HfTi7Si7Ge in Pm, no. 6 ((001) in-plane biaxial strain of +1.5%) was studied in r2SCAN meta-GGA, where its volume equals 15.5 Å³ per atom.
Within TPSS, HfTiN2 in P-6m2, no. 187 (using the HfZrN2 cell parameters) is found to have a density of states within about 0.2 eV of the Fermi level of 0.328 states/eV per atom.
In experiments on unstrained InGaO3 (β-Ga2O3 type, C2/m), the band gap is 3.3 eV (approximate). Within HSE06@PBE, InGaO3 in R-3, no. 148 ((0001) in-plane biaxial strain of +2.4%) is found to have a calculated band gap of 2.59 eV.
In the lab, Sc3InB (Pm-3m) shows a volume of 18.96 Å³/atom (diffraction). antiperovskite Sc3InB in Pm-3m was studied in DFT (PBEsol), where its volume equals 20.0 Å³ per atom.